First-principles data

Crystal  Symmetry  Case  Functional  Remark  Highest optical phonon frequency at Γ [cm⁻¹]  lab value
beta′-MoO3  -  +2% biaxial strain in the (001) plane  DFT-r2SCAN  without LO-TO splitting  1029  unstrained MoO3 (orthorhombic alpha, Pnma): highest zone-centre phonon 996 cm⁻¹ (300 K, micro-Raman)
Al4FeNi3  P4/mmm  -  DFT-r2SCAN  without LO-TO splitting  396  -
VTlK2Se4  I-42m  +1% uniaxial strain along [001]  PET-OMat-S+D3(BJ) (machine-learned potential)  without LO-TO splitting  369  -
solid hydrogen peroxide (HO)  -  +2.4% biaxial strain in the (110) plane, other dimensions held  PET-OMat-S+D3(BJ) (machine-learned potential)  without LO-TO splitting  3170  -
Zn2SbBr  I-42d  -  DFT-r2SCAN  without LO-TO splitting  244  -
Mg2BC2  I4/mmm  -  DFT-PBEsol  without LO-TO splitting  1467  -
Ru5CoTa2  I4/mmm  at 1.5 GPa  DFT-PBEsol  without LO-TO splitting  260  -
MoNa2F5  P4/mmm  -  DFT-PBEsol  not the ground state; without LO-TO splitting  633  -